With MACE-MPA-0 (machine-learned potential), we obtain for Pd6GeSi2 (#174) a cell volume per atom of 14.8 Å^3/atom.

Calculations on ordered Sn2.5Ge0.5C2 (#156) with LDA yield a ΔE_f of 0.84 eV per atom.

Calculations on Pd (Fm-3m) with EAM (force field) yield a cell volume per atom of 14.7 Å^3/atom. When it is measured, the volume is 14.75 Å³/atom (diffraction).

Calculations on GeSiN2O (#4) with GLLB-SC (remark: doubtful) yield a direction-averaged hole mass m_h (harmonic mean) of 2.196 m_0.

With revPBE+D3(BJ), we obtain for TeSe5 (P1) (-3% uniaxial strain along [001], other dimensions held) a theoretical lowest direct bandgap of 0.496 eV.

With GGA-PBE, we obtain for AlGaN2 (P4/mmm) a theoretical lowest direct bandgap of 2.282 eV.

Calculations on Mn3FePd3Ni (#44) (-3% strain applied along the [100] axis) with r²SCAN (remark: not the ground state) yield a theoretical band gap E_g of 0.00 eV.

With LDA, we obtain for SbBN2 (#59) a DOS near E_F (about ±0.2 eV) of 0.276 states/eV per atom.

Calculations on NbVO5 (#62) with r²SCAN yield a maximum spin magnetic moment on a single atom of 0.000 Bohr magnetons.

Calculations on HfSnO4 (#88) (at a pressure of 8 GPa) with r²SCAN yield a cell volume per atom of 10.8 Å^3/atom.

With GGA-PBE, we obtain for PrCrRe3Si2 (#58) a ΔE_f of -0.35 eV per atom.

Calculations on SrZrGaSb (#38) with r²SCAN+rVV10 yield a DOS near E_F (about ±0.2 eV) of 0.593 states/eV per atom and a ⟨v_F⟩ of 3.642 10⁵ m/s.